Calculated properties

* BeHg3S4 [P-43m]: LDA V/N 21.4 Å^3/atom
* Nb5V2 [R-3m]: OFR2 V/N 16.4 Å^3/atom
* Li2ScMnSe4 [P2/m]: PBEsol V/N 19.0 Å^3/atom
* Zn2Sn2BiAsSb2 [P1], uniaxially strained by +2.4% along [001]: PBEsol V/N 30.5 Å^3/atom
* Zn2SSe [P3m1]: r2SCAN V/N 21.1 Å^3/atom
* FeCo2Ni9 [P4/mmm], at 8 GPa: SevenNet-0 (machine-learned potential) V/N 10.5 Å^3/atom
* Sr2Te3 [P-1]: HISS V/N 37.7 Å^3/atom
* Sc2ZrIn [P4/mmm]: HSE12s V/N 23.4 Å^3/atom
* V2MoO8 [Cmm2], uniaxially strained by -0.75% along [100]: r2SCAN V/N 13.0 Å^3/atom [expt.: unstrained V2MoO8 (Cmm2): volume 13.18 Å³/atom (diffraction)]
* HgGa2Te2Se2 [P1]: r2SCAN V/N 29.5 Å^3/atom
* Ag3CuBr8 [R-3m]: PET-MAD-S 1.6 (machine-learned potential) V/N 25.5 Å^3/atom
* RaSrCaFeSe6 [F-43m]: PBEsol+U V/N 27.2 Å^3/atom
* La3SeO3 [R-3]: SevenNet-l3i5 (machine-learned potential) V/N 22.6 Å^3/atom
* α-silver gallate [R-3m]: SevenNet-l3i5 (machine-learned potential) V/N 12.6 Å^3/atom [expt.: AgGaO2 (Pna21): volume 13.59 Å³/atom (293 K, diffraction)]
* β-stannous sulfide: SCAN+rVV10 V/N 23.8 Å^3/atom [expt.: SnS (Pnma): volume 24.19 Å³/atom (diffraction)]
* CuAl2-type iron distannide: r2SCAN+rVV10 (remark: doubtful) V/N 19.0 Å^3/atom [expt.: volume 18.97 Å³/atom (diffraction)]
* MnSnS4 [P2/m], spin polarization neglected: rev-vdW-DF2 V/N 18.6 Å^3/atom
* PdHF6 [C2/m]: rev-vdW-DF2 V/N 12.0 Å^3/atom
* Sr2Ca2Sb2S [I4/mmm]: r2SCAN+rVV10 V/N 32.7 Å^3/atom
* BaScIrO6 [P312]: r2SCAN V/N 15.7 Å^3/atom
* monoclinic purple tungsten oxide, +0.75% (001) biaxial strain: HSE12 V/N 13.1 Å^3/atom [expt.: unstrained W18O49 (P2/m): volume 13.16 Å³/atom (diffraction)]
* Ta2W4Mo [R-3m], uniaxially strained by -2.4% along [0001]: PBEsol V/N 16.0 Å^3/atom
* AlGaN2 [P3m1], uniaxially strained by -1.2% along [11-20]: HSE06 V/N 10.8 Å^3/atom
* Cd2SSe [P3m1]: Stillinger-Weber (force field) V/N 26.2 Å^3/atom
* BaSrCl4 [P4/mmm]: r2SCAN V/N 30.7 Å^3/atom
* CsIBr6 [P-1], starting from the P1 structure: TM V/N 37.1 Å^3/atom
* CuGa2S4 [P-3m1]: rVV10 V/N 20.4 Å^3/atom
* Cs2CoF5 [P4/mmm]: r2SCAN+rVV10 V/N 20.8 Å^3/atom
* MgCu2F8 [I422]: PBEsol V/N 11.5 Å^3/atom
* Cu3Ta13 [Amm2]: r2SCAN V/N 17.0 Å^3/atom
* Ti3MoRu2 [P4/mmm]: r2SCAN+rVV10 V/N 14.8 Å^3/atom
* Hf3NbC2Si2 [P-6m2]: PET-MAD-S 1.6 (machine-learned potential) V/N 15.1 Å^3/atom